Calculated properties

Within r²SCAN+rVV10, rhombohedral CCsEr$_{6}$I$_{12}$ (R-3, No. 148) is found to have a shear modulus μ of 15.8 GPa, a Young's modulus (Y) of 38.5 GPa, a ν of 0.22, a ρ of 6.26 g/cm³, an incompressibility K of 22.8 GPa and an A^U of 0.07.

rhombohedral barium metatitanate (R3m, No. 160) was studied in r²SCAN, where its shear modulus μ equals 51.6 GPa, its Young's modulus (Y) equals 135 GPa, its ν equals 0.30, its ρ equals 5.94 g/cm³, its incompressibility K equals 114 GPa and its A^U equals 8.8. Measurements on it find a bulk modulus of 124 GPa (rhombohedral perovskite, 175 K, high-pressure neutron powder diffraction). Measurements on BaTiO3 (P4mm) find a Young's modulus of 110 GPa (298 K, poled ceramic) and a Poisson's ratio of 0.3 (ceramic, approximate value). Measurements on BaTiO3 (phase not stated) find a density of 6.02 g/cm³ (with 0.45 wt% Fe2O3). Measurements on BaTiO3 (tetragonal, P4mm) find a shear modulus of 67 GPa (polycrystal, 293 K).

Within r²SCAN, monoclinic Ba$_{2}$H$_{10}$Mg$_{3}$ (C2/m, No. 12) is found to have a shear modulus μ of 28.2 GPa, a Young's modulus (Y) of 68.9 GPa, a ν of 0.22, a ρ of 3.12 g/cm³, an incompressibility K of 40.8 GPa and an A^U of 0.88.

trigonal NiS$_{6}$Ti$_{3}$ (P-31c, No. 163) was studied in r²SCAN, where its shear modulus μ equals 51.7 GPa, its Young's modulus (Y) equals 124 GPa, its ν equals 0.20, its ρ equals 3.82 g/cm³, its incompressibility K equals 68.2 GPa and its A^U equals 0.34.

triclinic B$_{4}$Mg$_{3}$Mn$_{5}$O$_{16}$ (P1, No. 1) was studied in r²SCAN+U, where its shear modulus μ equals 65.7 GPa, its Young's modulus (Y) equals 169 GPa, its ν equals 0.29, its ρ equals 3.88 g/cm³, its incompressibility K equals 127 GPa and its A^U equals 0.82.

rhombohedral Al$_{3}$NiTa$_{2}$ (R-3m, No. 166) was studied in r²SCAN, where its shear modulus μ equals 133 GPa, its Young's modulus (Y) equals 321 GPa, its ν equals 0.21, its ρ equals 9.50 g/cm³, its incompressibility K equals 183 GPa and its A^U equals 0.01.

DyFe4Al8 (I4/mmm, tetragonal) was studied in r²SCAN, where its shear modulus μ equals 89.4 GPa, its Young's modulus (Y) equals 215 GPa, its ν equals 0.20, its ρ equals 5.27 g/cm³, its incompressibility K equals 119 GPa and its A^U equals 0.28.

Within r²SCAN, orthorhombic PdTi$_{3}$Zn$_{2}$ (Pmmm, No. 47) is found to have a shear modulus μ of 56.8 GPa, a Young's modulus (Y) of 149 GPa, a ν of 0.31, a ρ of 6.85 g/cm³, an incompressibility K of 128 GPa and an A^U of 1.8.